First-principles data

- ScCrSi (space group #129): r2SCAN meta-GGA largest atomic moment 2.97 μB, magnetisation 0.00 T, size of the spin polarisation at Fermi level 0.0 %, lead of parallel spins over the best other order -433.9 meV per magnetic atom
- CoMnGaO₄ (space group #74): r2SCAN+U+rVV10 largest atomic moment 3.37 μB, magnetisation 0.00 T, lead of parallel spins over the best other order -40 meV per magnetic atom
- GdYCo4B4 (space group P4/mmm): r2SCAN meta-GGA largest atomic moment 7.04 μB, magnetisation 0.00 T, size of the spin polarisation at Fermi level 0.0 %, lead of parallel spins over the best other order 0.0 meV per magnetic atom
- CrF4 (space group C2): r2SCAN+U largest atomic moment 1.59 μB, magnetisation 0.00 T, lead of parallel spins over the best other order -2 meV per magnetic atom
- Zr₂Co₄AlSn (space group #123): GGA-PBE largest atomic moment 0.87 μB, magnetisation 0.30 T, size of the spin polarisation at Fermi level 100 %, lead of parallel spins over the best other order 15 meV per magnetic atom
- calcite-type CrBO₃: r2SCAN+rVV10 largest atomic moment 2.44 μB, magnetisation 0.00 T, lead of parallel spins over the best other order -4 meV per magnetic atom
- NaGd₂CrS₅ (space group #63): GGA-PBE largest atomic moment 6.85 μB, magnetisation 0.64 T, lead of parallel spins over the best other order -17 meV per magnetic atom
- Na3MnI2Cl3 (space group P2/m): r2SCAN+U (remark: the magnetic order is undecided) largest atomic moment 4.64 μB, magnetisation 0.24 T, lead of parallel spins over the best other order 0.0 meV per magnetic atom
- PuNi3-type ThFe₃ (space group #166): r2SCAN meta-GGA largest atomic moment 2.74 μB, magnetisation 1.16 T, size of the spin polarisation at Fermi level 45 % [observed: saturation moment per atom = 1.03 μB (PuNi3 type, 0 K)]
- Eu₂OBr₂ (space group #72): GGA-PBE largest atomic moment 6.61 μB, magnetisation 1.21 T, size of the spin polarisation at Fermi level 100 %, lead of parallel spins over the best other order 4 meV per magnetic atom
- MgFeS2 (space group R-3m): r2SCAN meta-GGA largest atomic moment 3.45 μB, magnetisation 0.00 T, lead of parallel spins over the best other order -64 meV per magnetic atom
- FeNb3Se6 (space group P6322): r2SCAN meta-GGA largest atomic moment 3.24 μB, magnetisation 0.00 T, size of the spin polarisation at Fermi level 0.0 %, lead of parallel spins over the best other order -11 meV per magnetic atom
- CaMnNI (space group #164): r2SCAN+rVV10 largest atomic moment 3.50 μB, magnetisation 0.00 T, lead of parallel spins over the best other order -538 meV per magnetic atom
- RbVO2 (space group I-42d): GGA-PBE largest atomic moment 1.41 μB, magnetisation 0.33 T, size of the spin polarisation at Fermi level 100 %, lead of parallel spins over the best other order 40 meV per magnetic atom
- Co₃Ge₂ (space group #12): r2SCAN meta-GGA largest atomic moment 1.54 μB, size of the spin polarisation at Fermi level 0.0 %
- FeCoPt₂ (space group #123): r2SCAN meta-GGA largest atomic moment 3.37 μB, magnetisation 1.27 T, size of the spin polarisation at Fermi level 34 %, lead of parallel spins over the best other order 22 meV per magnetic atom
- Rh2MnIn (space group Fm-3m): r2SCAN meta-GGA largest atomic moment 4.01 μB, size of the spin polarisation at Fermi level 4 %
- Cs₃Cr₂Br₉ (space group #160): GGA-PBE largest atomic moment 2.74 μB, magnetisation 0.00 T, lead of parallel spins over the best other order -2 meV per magnetic atom
- Li₈PaO₆ (space group #148): r2SCAN+rVV10 (remark: the magnetic order is undecided) largest atomic moment 0.75 μB, magnetisation 0.00 T, lead of parallel spins over the best other order -0.3 meV per magnetic atom
- Li2VCoAs2 (space group P-4m2): r2SCAN meta-GGA largest atomic moment 1.61 μB, magnetisation 0.00 T, size of the spin polarisation at Fermi level 100 %, lead of parallel spins over the best other order -50 meV per magnetic atom
- Co₂N (space group #227): r2SCAN meta-GGA largest atomic moment 1.10 μB, magnetisation 0.00 T, size of the spin polarisation at Fermi level 0.0 %, lead of parallel spins over the best other order -87 meV per magnetic atom
- CoSbF₆ (space group #3): r2SCAN+U largest atomic moment 2.58 μB, magnetisation 0.00 T, lead of parallel spins over the best other order -1 meV per magnetic atom
- MgMnO2(OH)2 (space group Fdd2): r2SCAN meta-GGA largest atomic moment 2.51 μB, magnetisation 0.00 T, lead of parallel spins over the best other order -32 meV per magnetic atom
- LiCrTe2 (space group Pnnm): r2SCAN meta-GGA largest atomic moment 3.30 μB, magnetisation 0.39 T, size of the spin polarisation at Fermi level 76 %, lead of parallel spins over the best other order 15 meV per magnetic atom [observed: LiCrTe2 (P-3m1): ordered moment = 3.09 μB (for Cr, 1.8 K, neutron powder diffraction)]